Simulation summary

| Formula | Space group | System | Method | Remark | Result | measured |
|---|---|---|---|---|---|---|
| TiTaRu2 | P4/mmm, tetragonal | - | PBEsol | - | E_f -0.5 eV/atom | - |
| InB7N8 | Amm2 | at 1 GPa | rev-vdW-DF2 | - | cell length a 2.593 angstrom; b-axis length 12.51 angstrom; c 9.366 angstrom; mass density 3.306 g/cc; mean nearest-neighbor separation 1.481 angstrom; shortest N nearest-neighbour distance 1.347 angstrom | - |
| Pb2LaTaO6 | Pmm2, orthorhombic | - | PBE0@PBE | - | theoretical direct band gap 3.851 eV | - |
| Mo4SeTe7 | P3m1, trigonal | - | PBE | doubtful: it includes the strain energy of another functional's geometry | E_f -0.3 eV/atom | - |
| GaSbSe2Te | - | 2D sheet, +4.5% equibiaxial in-plane strain | LDA | without LO-TO splitting | highest optical phonon frequency at Γ 197 1/cm | - |
| nickel (Ni) | - | - | AM05 | - | magnetic moment 0.7 μB/atom | saturation moment per atom 0.6 μB (bulk) |
| MgZn3S4 | P3m1, trigonal | under biaxial strain of +2% in the (0001) plane | PBEsol | without LO-TO splitting | highest optical phonon frequency at Γ 376 1/cm | - |
| CsCaI2Br | Pmmm | -1% biaxial strain in the (001) plane | PBEsol | - | theoretical VBM–CBM gap 3.6 eV | - |
| epsilon-iron | - | - | PBEsol | - | D(E) averaged from about 0.2 eV below to about 0.2 eV above EF 1.202 states/eV per atom; Fermi-surface average of vF 3.758 10⁵ m/s | - |
| aluminum selenide (Al2Se3) | P6_1, hexagonal | using the Al2S3 cell parameters | PBE | - | theoretical VBM–CBM gap 2.0 eV | unstrained Al2Se3 (α): band gap 3.1 eV |
| Ta3Co8Al | R3m, rhombohedral | - | PET-OMat-S (machine-learned potential) | - | V/N 12 Å³/atom | - |
| GaAlAsSb | I2_12_12_1, orthorhombic | - | HSE06 | - | theoretical VBM–CBM gap 1.4 eV | - |
| Ta2Nb2AsP3 | C2, monoclinic | - | r²SCAN | - | cell length a 4.754 angstrom; b-axis length 11.50 angstrom; c 4.754 angstrom; mass density 9.147 g/cc; mean nearest-neighbor separation 2.539 angstrom; conventional unit cell angle β 90.57 degrees | - |
| c-hafnium oxide | - | - | LDA | - | theoretical direct band gap 3.541 eV | HfO2 (monoclinic, P21/c): smallest direct gap 5.61 eV (powder, 300 K, diffuse reflectance) |
| BaScBO3F2 | P-62c, hexagonal | - | r²SCAN | - | stiffness matrix element C13 35.65 GPa; stiffness matrix element C33 97.22 GPa; stiffness matrix element C44 40.13 GPa | - |
| manganese disulfide (MnS2) | Pnnm, orthorhombic | (001) biaxial strain, ε∥ = +4.5%, ε⊥ = 0 | RPBE | - | magnetic moment 0.0 μB/atom | - |
| Ca3ZnO4 | Pm-3m, cubic | - | LDA | doubtful: it includes the strain energy of another functional's geometry | E_f -3.0 eV/atom | - |
| Mg2LaPd9 | R-3m, rhombohedral | - | PBEsol | - | V/N 17 Å³/atom | - |
| TiIr2PtSi4 | Pm, monoclinic | uniaxially strained by -2% along [010] | SCAN | - | D(E) averaged from about 0.2 eV below to about 0.2 eV above EF 0.453 states/eV per atom | - |
| Hg2ZnTe3 | Imm2, orthorhombic | uniaxially strained by -0.75% along [100] | PBE | - | strain energy per atom 0.265 meV/atom; uniaxial stress (tension positive) -0.313 GPa | - |
| fcc strontium | - | - | PET-OMat-S (machine-learned potential) | - | Voigt–Reuss–Hill shear modulus 5.53 GPa; E_Hill 14.31 GPa; stiffness matrix element C11 14.27 GPa; stiffness matrix element C12 10.18 GPa; stiffness matrix element C44 10.48 GPa; νH 0.293 | shear modulus 6.03 GPa, Young's modulus 16 GPa (fcc), C11 17 GPa (from measured phonon spectra), C12 9.9 GPa (single crystal, 298 K), C44 9.9 GPa (from measured phonon spectra), Poisson's ratio 0.284 |
| SnGeS2Se2 | - | 2D sheet | LDA | - | theoretical direct band gap 0.374 eV | - |
| GaS | R-3m | -3% uniaxial strain along [1-100], other dimensions held | LDA | - | strain energy per atom 7.048 meV/atom; uniaxial stress (tension positive) -3.710 GPa | - |
| AlGa2Sb3 | I-4m2, tetragonal | - | PBEsol | - | reciprocal of the direction-averaged inverse hole effective mass 0.066 mₑ | - |
| La2NiIn5Ga5 | I-4m2, tetragonal | - | PBE | - | cell length a 4.611 angstrom; c 29.14 angstrom; mass density 6.749 g/cc; mean nearest-neighbor separation 2.775 angstrom | - |
| Cd2Sn2S3Se | Cm | - | HSE06@PBE | - | theoretical VBM–CBM gap 0.6 eV | - |
| HfSSe | P3m1, trigonal | under biaxial strain of +0.5% in the (0001) plane | PBE+D3(BJ) | - | theoretical direct band gap 1.586 eV | - |
| Ga4Al3N4As3 | Cm | - | MACE-MPA-0 (machine-learned potential) | doubtful: it relaxed to a cell whose proportions differ from the given one's by over 8% | bulk modulus 93 GPa | - |
| In2AlGaP3As | Pmm2, orthorhombic | 3 GPa | r²SCAN | - | εs 12 | - |
| HfTi2VO8 | Pm, monoclinic | - | PBEsol | - | E_f -3.0 eV/atom | - |
| SnSi4C5 | I-4m2 | +3% biaxial strain in the (100) plane | LDA | - | effective mass of electrons 0.30 mₑ | - |
| EuPbSeTe | R3m, rhombohedral | under biaxial strain of -1.5% in the (0001) plane | PBEsol | - | highest spin moment of any atom 6.613 Bohr magnetons; strain energy per atom 2.778 meV/atom; avg. in-plane stress (+ = tension) -0.915 GPa | - |